a hybrid's calculation of manganese's light (HSE06 ΔSCF on r2SCAN+U's structure, scaled to measurement) gives orthorhombic ZnSrO$_2$ (Pnma) an emission energy E$_{em}$ of Mn²⁺ of 2.142 eV.

a hybrid's calculation of manganese's light (HSE06 ΔSCF on r2SCAN+U's structure, scaled to measurement) predicts that monoclinic SnCdBr$_4$ (C2/m) has an emission energy E$_{em}$ of Mn²⁺ of 1.946 eV.

a hybrid's calculation of manganese's light (HSE06 ΔSCF on r2SCAN+U's structure, scaled to measurement) gives rhombohedral SnCaF$_6$ (R-3) an emission energy E$_{em}$ of Mn²⁺ of 2.35 eV.

a hybrid's calculation of manganese's light (HSE06 ΔSCF on r2SCAN+U's structure, scaled to measurement) predicts that rock-salt CaO (Fm-3m) has an emission energy E$_{em}$ of Mn²⁺ of 2.106 eV.